At the LDA level, Pb4SnS5 in R-3m shows an average volume per atom of 24.2 Å3/atom.
At the r2SCAN+D3(BJ) level, rhombohedral CO2 in R-3c (under an applied pressure of 2 GPa) shows an average volume per atom of 12.2 Å3/atom. When CO2 (Pa-3) at ambient pressure is measured, the volume is 14.82 Å³/atom (150 K, diffraction).
At the HSE06 level, NbRh3 in Pm-3m (-3% biaxial strain in the (110) plane) shows an average volume per atom of 13.7 Å3/atom. When unstrained NbRh3 (Pm-3m) is measured, the volume is 14.34 Å³/atom (diffraction).
At the HSE06 level, tetragonal LuB2C2 in I4/mcm shows an average volume per atom of 9.7 Å3/atom. Experimentally, LuB2C2 (P4/mbm) has a volume of 9.76 Å³/atom (diffraction).
At the r2SCAN level, monoclinic Pb5SnS2Te4 in Cm shows an average volume per atom of 32.3 Å3/atom.
At the HISS level, tetragonal SnPtPd2 in P4/mmm (-1.5% biaxial strain parallel to (001)) shows an average volume per atom of 15.7 Å3/atom.
At the PBEsol level, tetragonal Au4V in I4/mmm (-3% biaxial strain parallel to (001)) shows an average volume per atom of 15.9 Å3/atom.
At the rVV10 level, Au2Al2Se3S in Pm shows an average volume per atom of 25.4 Å3/atom.
According to r2SCAN+D3(BJ), rhombohedral Cd2RbBO3BrCl in R3 has an average volume per atom of 25.9 Å3/atom.
At the PET-OMat-S (machine-learned potential) level, trigonal NbTaTiC3 in P-3m1 shows an average volume per atom of 11.0 Å3/atom.
According to PBEsol+D3(BJ), KRbMg3GeP4 in P2 has an average volume per atom of 22.9 Å3/atom.
At the TM level, VAu5 in P4/mmm (remark: not the ground state; doubtful) shows an average volume per atom of 16.4 Å3/atom.